Q: What does SCAN+rVV10 give for Zr5Te4 in I4/m (remark: doubtful: it includes the strain energy of another functional's geometry)?
A: The formation energy from the elements is -0.94 eV per atom.

Task: estimate the DFT-LDA result for tetragonal Cs2GeI4 in I4/mmm (remark: doubtful: it includes the strain energy of another functional's geometry).
Answer: formation energy from the elements -1.50 eV per atom

Task: estimate the rVV10 result for tetragonal silver chloride in P42/mnm (remark: doubtful: it includes the strain energy of another functional's geometry).
Answer: formation energy from the elements -0.50 eV per atom
Experiment gives AgCl (Fm-3m) a formation enthalpy of -127 kJ/mol (298.15 K).

Q: What does OFR2 give for monoclinic Ni2HfTe3 in C2/m (remark: doubtful: it includes the strain energy of another functional's geometry)?
A: The formation energy from the elements is -0.49 eV per atom.

Task: estimate the WC result for orthorhombic SnZrHf4N8 in Amm2 (remark: doubtful: it includes the strain energy of another functional's geometry).
Answer: formation energy from the elements -1.35 eV per atom

Task: estimate the rSCAN result for orthorhombic BiInAu3Sb in Amm2 (remark: doubtful: it includes the strain energy of another functional's geometry).
Answer: formation energy from the elements -0.09 eV per atom

Task: estimate the PET-OMAD-S (machine-learned potential) result for SrB2C2 in I4/mcm.
Answer: formation energy from the elements -0.31 eV per atom

Q: What does r2SCAN meta-GGA give for hexagonal PdBaP in P-6m2?
A: The formation energy from the elements is -1.08 eV per atom.

Q: What does GGA-PBEsol give for monoclinic CdNa2SiSe2S2 in C2?
A: The formation energy from the elements is -0.84 eV per atom.

Task: estimate the HSE06 hybrid DFT result for YLuW2N6 in C2/c.
Answer: formation energy from the elements -1.05 eV per atom

Task: estimate the MACE-MPA-0 (machine-learned potential) result for Pb2Sn4S3Se3 in P-3m1.
Answer: formation energy from the elements -0.46 eV per atom

Q: What does MACE-MPA-0 (machine-learned potential) give for rhombohedral ordered Cd0.25Zn0.75O in R-3m?
A: The formation energy from the elements is -1.34 eV per atom.

Q: What does r2SCAN+D3(BJ) give for a 2D form of monoclinic CdSbO2F in P21/m (1 layer thick)?
A: The formation energy from the elements is -1.52 eV per atom.

Task: estimate the PET-OMat-S (machine-learned potential) result for SrTe3 in P-421m.
Answer: formation energy from the elements -0.79 eV per atom

Task: estimate the r2SCAN meta-GGA result for monoclinic ordered In0.5Al0.5P in Cm.
Answer: formation energy from the elements -0.54 eV per atom

Q: What does HSE06 hybrid DFT give for tetragonal Ga5VTi4 in P4/mmm (remark: doubtful: it includes the strain energy of another functional's geometry)?
A: The formation energy from the elements is -0.48 eV per atom.

Task: estimate the HSE06 hybrid DFT result for cubic PtGa2In6O8 in Fm-3m.
Answer: formation energy from the elements -1.53 eV per atom

Q: What does r2SCAN meta-GGA give for Y2ZnIn in P4/mmm?
A: The formation energy from the elements is -0.53 eV per atom.

Task: estimate the r2SCAN+rVV10 result for orthorhombic TiHfSi2O8 in Immm (remark: doubtful: it includes the strain energy of another functional's geometry).
Answer: formation energy from the elements -3.20 eV per atom

Q: What does PET-MAD-S 1.6 (machine-learned potential) give for rhombohedral Zn3Hg2SeTe4 in R3m?
A: The formation energy from the elements is -0.45 eV per atom.

Q: What does HSE06 hybrid DFT give for orthorhombic Ga2PtMgSr in Imm2 (remark: doubtful: it includes the strain energy of another functional's geometry)?
A: The formation energy from the elements is -0.67 eV per atom.

Task: estimate the r2SCAN meta-GGA result for monoclinic Cu3Co3Ni5 in Cm (remark: doubtful: it includes the strain energy of another functional's geometry).
Answer: formation energy from the elements 0.07 eV per atom

Q: What does r2SCAN+D3(BJ)-ATM+SOC give for tetragonal SnMg2SrSi in I4mm?
A: The formation energy from the elements is -0.44 eV per atom.

Task: estimate the PET-OMat-S (machine-learned potential) result for CuAg3Cd2I8 in C2.
Answer: formation energy from the elements -0.52 eV per atom

Q: What does GGA-PBEsol give for monoclinic KCNSe in P21/c?
A: The formation energy from the elements is -0.29 eV per atom.

Q: What does GGA-PBEsol give for monoclinic PtNb4 in C2/m?
A: The formation energy from the elements is -0.25 eV per atom.

Task: estimate the TPSS result for orthorhombic germanium disulfide in Fdd2 (remark: doubtful: it includes the strain energy of another functional's geometry).
Answer: formation energy from the elements -0.34 eV per atom
Measurements on GeS2 (P21/c) find a formation enthalpy of -125 kJ/mol (at 298 K, by fluorine bomb calorimetry).

Q: What does HSE06 hybrid DFT give for Ba6HfO8 in Fm-3m?
A: The formation energy from the elements is -2.88 eV per atom.

Task: estimate the r2SCAN meta-GGA result for Hf4Fe2PdPtSb4 in I-4.
Answer: formation energy from the elements -0.69 eV per atom

Q: What does rVV10 give for a 2D form of monoclinic ordered In0.5Al0.5Cl3 in C2 (1 layer thick)?
A: The formation energy from the elements is -1.44 eV per atom.

Task: estimate the r2SCAN meta-GGA result for Y3AuAl3Si2 in P-62m.
Answer: formation energy from the elements -0.76 eV per atom

Q: What does r2SCAN meta-GGA give for WCo3Al2 in P4/mmm?
A: The formation energy from the elements is -0.30 eV per atom.